Calculated properties

Calculations on monoclinic Au9Ni2Pt in C2/m with EAM (force field) yield a volume of 15.9 Å³ per atom.
Measurements on NbPt3 (P21/m) find a volume of 15.35 Å³/atom (diffraction). Calculations on tetragonal NbPt3 in I4/mmm with DFT-r2SCAN yield a volume of 15.6 Å³ per atom.
With DFT-PBEsol, we obtain for Zn4SSeTe2 in I-42m a bulk modulus of 59 GPa.
With DFT-PBEsol, we obtain for monoclinic HfSe12Sn5 in C2 a calculated band gap of 0.94 eV.
With optB88-vdW, we obtain for monoclinic HfSi4TiW2 in Pm a density of states within about 0.2 eV of the Fermi level of 0.347 states/eV per atom.
Calculations on T′-La2CuO4 in I4/mmm with DFT-r2SCAN yield a resistivity at 300 K of 29.7 μΩ cm.
Calculations on orthorhombic AlCuMg2 in Amm2 with DFT-PBEsol yield a bulk modulus of 62 GPa.
With DFT-PBEsol, we obtain for rhombohedral Br4RaSr in R-3m a static permittivity of 8.5.
With DFT-r2SCAN, we obtain for AuCd-type IrMo an electron-phonon coupling constant λ of 0.540 and an electrons' mean free path at 300 K of 7.092 nm.
With PBEsol+DMFT, we obtain for VSe in P63/mmc (+1% uniaxial strain along [0001]) (remark: not the ground state) a largest lasting moment of a d shell in the paramagnet of 2.954 μB and a largest instantaneous moment of a d shell of 3.103 μB.
Calculations on trigonal Au2BaMgZn2 in P-3m1 with DFT-r2SCAN yield a resistivity from phonons at 300 K (in the basal plane) of 13.46 μΩ cm, an electron-phonon coupling constant λ of 0.487 and an electrons' mean free path at 300 K of 7.729 nm.
With PET-OMAD-S (machine-learned potential), we obtain for Ta2RuV2N5 in P3m1 an energy of formation of -0.91 eV per atom.
Calculations on orthorhombic Ga2N4SnZn in Pmm2 with DFT-r2SCAN (remark: doubtful: the gap is so narrow that the bands may be inverted) yield a hole mass (harmonic mean over directions) of 0.819 m_e.
With DFT-HSE06, we obtain for tetragonal AlN2Sc in P4/mmm (at 1.5 gigapascals) a lattice constant a of 3.037 Å, a lattice constant c of 4.303 Å, a density of 4.181 g/cm³, a mean distance to the nearest neighbour of 2.148 Å, a shortest distance from Sc to its first shell of neighbours of 2.148 Å and a longest distance from Sc to its first shell of neighbours of 2.152 Å.
With r2SCAN+SOC, we obtain for orthorhombic CGaTi3 in Cmcm a density of states within about 0.2 eV of the Fermi level of 0.616 states/eV per atom.
Calculations on cubic Nb2Ta in Fd-3m with DFT-PBEsol yield an energy of formation of 0.13 eV per atom.